Computed values

Al5PAs2Sb2 (Imm2) | PBEsol | conduction-band effective mass 0.34 m₀
TaS2 (R-3m), -1.6% uniaxial strain along [1-100] | LDA | volume 18 Å3/atom; vs lab value: unstrained TaS2 (Fmm2): volume 35.06 Å³/atom (diffraction)
Nb-Rh compound NbRh5 (Cmmm) | HISS | lowest ω_opt(Γ) (< 0 if imaginary) 150.8 cm-1
MgZnPb2Br8 (magnesium zinc lead bromide) (C2/m) | LDA | formation energy per atom -1.5 eV per atom
Cs2NaIrCl6 (cesium sodium iridium chloride) (P-3m1) | PET-OMAD-S (machine-learned potential) | C44 1.92 GPa | ν (Hill average) 0.272 | aggregate compressional wave velocity VP 1.937 km s⁻¹ | aggregate shear-wave velocity VS 1.084 km s⁻¹ | θD from the mean sound velocity 116.0 K
tantalum monohydride (Cccm) | PET-MAD-S 1.6 (machine-learned potential) | volume 10 Å3/atom
Mn2GeSe4 (Cmmm) | optB86b-vdW+SOC (remark: not the ground state) | calculated electronic band gap 0.0 eV
Ru-Cu-Al compound Ru3Cu2Al5 (P2/m) | r2SCAN | bulk resistivity at room temperature 12 uOhm cm